SCAN gives cubic AgInSn intermetallic [#216] a calculated band-gap energy of 0.00 eV.
DFT (PBE) predicts that tetragonal W₂CuAl₅ intermetallic [#123] (+1.6% strain applied along the [100] axis) has a calculated band-gap energy of 0.00 eV.
DFT-LDA gives AuAlTeSe [Pmm2] (at 2 GPa) a calculated band-gap energy of 0.00 eV.
DFT (PBEsol) gives orthorhombic CuAlO₂ (copper aluminum dioxide) [#33] (+3% biaxial strain parallel to (010), zero out-of-plane strain) a calculated band-gap energy of 0.68 eV.
DFT-LDA gives Ga2Al2SnO8 [C2/m] (+2% biaxial strain in the (100) plane) a calculated band-gap energy of 2.54 eV.
DFT-LDA gives trigonal Nb₂W₂S₇Se [#156] (+3% [11̄00] uniaxial strain, lateral dimensions fixed) a calculated band-gap energy of 0.00 eV.
DFT (PBEsol) predicts that monoclinic Se (elemental selenium) [#12] (at 4.5 GPa) has a calculated band-gap energy of 0.00 eV. As measured, Se (hexagonal, P3121) at ambient pressure has a band gap of 1.74 eV (300 K).
RPBE gives V2RuFe [P4/mmm] (+1.6% biaxial strain in the (100) plane, other dimensions held) a calculated band-gap energy of 0.00 eV.
PBE0@PBE predicts that beta-tritin tetranitride has a calculated band-gap energy of 2.13 eV. Experimentally, Sn3N4 (γ, spinel, Fd-3m) has a band gap of 1.55 eV.
DFT-LDA gives cubic scandium titanium oxide Sc₂Ti₂O₇ [#227] a calculated band-gap energy of 2.28 eV.
LDA (VWN) predicts that rhombohedral K₄PtNi intermetallic [#166] (+2% strain applied along the [11̄00] axis) has a calculated band-gap energy of 0.00 eV.
HSE06 hybrid DFT gives tetragonal Sr₂NiTeO₆ [#87] (+1% strain applied along the [001] axis) (remark: not the ground state) a calculated band-gap energy of 3.64 eV. When Sr2NiTeO6 (C2/m) is measured, the optical gap is 3.97 eV (at room temperature, by diffuse reflectance, on a powder).
HSE06 hybrid DFT gives cubic TiO₂ (titanium(IV) oxide) [#227] (at 3 GPa) a calculated band-gap energy of 4.78 eV. In experiments on TiO2 (TiO2(B)), the band gap is 3.0 eV (n-type).
r2SCAN meta-GGA predicts that Ti3V3Al2C4 [P3m1] (on the lattice of Ti3Nb3Al2C4) has a calculated band-gap energy of 0.00 eV.
rVV10 gives rhombohedral scandium gallium nitride ScGaN₂ [#166] a calculated band-gap energy of 1.47 eV.
HSE06@PBE gives hexagonal GaBNP [#187] (under biaxial strain of +2.4% in the (0001) plane) a calculated band-gap energy of 0.66 eV.
DFT (PBE) predicts that trigonal SnSi₃C₄ [#156] has a calculated band-gap energy of 1.09 eV.
GLLB-SC predicts that Mg3S2Se [P-3m1] (-2% biaxial strain in the (11-20) plane) has a calculated band-gap energy of 4.06 eV.
HSE06@PBE predicts that orthorhombic AgCl (silver monochloride) [#63] (in the InCl lattice) has a calculated band-gap energy of 2.54 eV. Measurements on unstrained AgCl (Fm-3m) find a band gap of 3.25 eV (0 K, indirect).
DFT (PBE) predicts that rhombohedral magnesium zinc hafnium oxide MgZnHf₂O₆ [#146] has a calculated band-gap energy of 4.75 eV.
optB86b-vdW predicts that hexagonal ScVPSb [#186] has a calculated band-gap energy of 0.00 eV.
r2SCAN meta-GGA gives monoclinic ruthenium cobalt silicide RuCo₄Si₁₀ [#12] (+1.5% strain applied along the [010] axis) a calculated band-gap energy of 0.00 eV.
DFT (PBEsol) predicts that rhombohedral TiSi₃O₈ [#160] has a calculated band-gap energy of 4.26 eV.
GW (G0W0@PBE) gives half-Heusler TaFeSb [F-43m] a calculated band-gap energy of 0.58 eV. In experiments on TaFeSb (F-43m), the band gap is 0.53 eV (room-temperature FTIR reflectance).
DFT (PBE) gives rhombohedral LiHV₂O₆ [#146] (in the LiHNb₂O₆ lattice) a calculated band-gap energy of 2.41 eV.
LDA (VWN) predicts that orthorhombic In₂Al₂AsSb₃ [#25] has a calculated band-gap energy of 0.20 eV.
DFT-LDA predicts that hexagonal-diamond germanium [#194] (+1% [112̄0] uniaxial strain, lateral dimensions fixed) has a calculated band-gap energy of 0.00 eV.
GW (G0W0@PBEsol) predicts that orthorhombic ZrTiO₄ (zirconium titanate) [#65] (under biaxial strain of -0.8% in the (100) plane) has a calculated band-gap energy of 3.58 eV. Experiment gives unstrained ZrTiO4 (alloy, Pbcn) a band gap of 3.65 eV (diffuse reflectance at room temperature).
PBE+D4 gives InB2N3 [Cmc21] (+0.75% biaxial strain in the (100) plane) a calculated band-gap energy of 0.69 eV.
PBE+D3(BJ) gives InP3O9 [Cc] a calculated band-gap energy of 4.29 eV. Measurements on InP3O9 (phase not stated) find a band gap of 5.6 eV.
DFT-LDA predicts that a 2D sheet of PbPS₃ has a calculated band-gap energy of 2.04 eV.
DFT (PBE) gives rhombohedral Pb₄S₃Se [#166] a calculated band-gap energy of 0.47 eV.